Computed values

crystal	symmetry	system	functional	remark	result	measured
Cu6Hg3As4S12	R3	neutral As vacancy (site 2 of 2), 25-atom cell, from the pure elements	r2SCAN meta-GGA	doubtful: it includes the strain energy of another functional's geometry	formation energy 1.7 eV	-
Co (cobalt)	-	thin film exposing the (0001) face, thickness ≈ 8 Å, Pd substituted for the outermost Co	DFT (PBE)	-	computed electronic band gap 0.0 eV	-
CoCu	P-6m2	(11-20) surface, 7.4 Å film	DFT (PBE)	-	net magnetization 0.8 μ_B/atom	-
Li2CuO2 (lithium cuprate)	Immm	-	r2SCAN+D4	-	largest atomic spin magnetic moment 0.597 μ_B	ordered moment 0.96 μB (for Cu, with the whole moment ascribed to copper, at 1.5 K, by neutron diffraction, on a powder)
Zr3O	P6322	V_O^{0} center, 24 atoms per supercell	DFT (PBE)	-	average outward displacement of the defect's nearest neighbors 0.014 Å; largest atomic shift in the host crystal 0.038 Å	-
CoFe	-	(010) film, about 10 Å thick ({110} on the underlying cubic axes)	DFT (PBEsol)	-	length of lattice vector a 2.777 Å; b-axis lattice constant 3.938 Å; mean nearest-neighbour distance 2.390 Å; distance between the outermost atomic planes 8.133 Å	-
InAs (indium arsenide)	-	thin film exposing the (10-10) face, ca. 8 Å thick	DFT (PBE)	-	length of lattice vector a 4.367 Å; b-axis lattice constant 7.173 Å; mean nearest-neighbour distance 2.634 Å; distance between the outermost atomic planes 5.695 Å	-
wulfenite (lead molybdate)	-	(001)-oriented surface, slab thickness = 12.0 Å	HSE06@PBE	-	ionization energy 7.8 eV	-